Computed values

With r2SCAN, we obtain for a cubic ordered Ba0.5Sr0.5MoO3(110) slab [Fm-3m] an electron work function of 3.7 eV.

With r²SCAN+rVV10, we obtain for RbNaS [P4/nmm] a shear modulus of 13 GPa and a Young's modulus (Y) of 34 GPa.

With r²SCAN+U, we obtain for Na17Fe5O16 [Cm] an average volume per atom of 14 Å³/atom.

Calculations on tetragonal Na4Au3Al [I4/mcm] with r2SCAN yield an average screening contribution to the Al 2p3/2 shift of 0.06 eV.

With r2SCAN, we obtain for a hexagonal Nb5Ge3C(11-22) slab [P63/mcm] an electron work function of 4.2 eV.

With r2SCAN, we obtain for hexagonal CaYCuAs2 [P63mc] an E_form of -1.3 eV/atom.

In experiments on CdO (Fm-3m), the smallest direct gap is 2.2 eV. In experiments on CdO (cubic, Fm-3m), the density is 8150 kg/m³ (298 K). With HSE06, we obtain for CdO [P63/mmc] a computed direct gap E_g^dir of 1.37 eV and a volumetric mass density of 6.95 g/cm^3.

With r2SCAN, we obtain for an orthorhombic Ca3PbSe4(101) slab [Pmmm] a surface formation energy of 0.5 J m-2.

With r²SCAN+rVV10, we obtain for rhombohedral CdAl4Sb4S [R3m] an average volume per atom of 28 Å³/atom.

With r²SCAN+rVV10, we obtain for a tetragonal ordered Mg0.5Cd0.5GeP2(100) slab [I-4] a surface formation energy of 1.0 J m-2.

Measurements on CaSiO3 (P-1) find a volume of 13.26 Å³/atom (diffraction). Calculations on rhombohedral CaSiO3 [R-3m] with HSE06 yield an average volume per atom of 10 Å³/atom.

Calculations on the (103) surface of CaHo2Zn3 [P4/mmm] with r2SCAN yield an electron work function of 3.5 eV.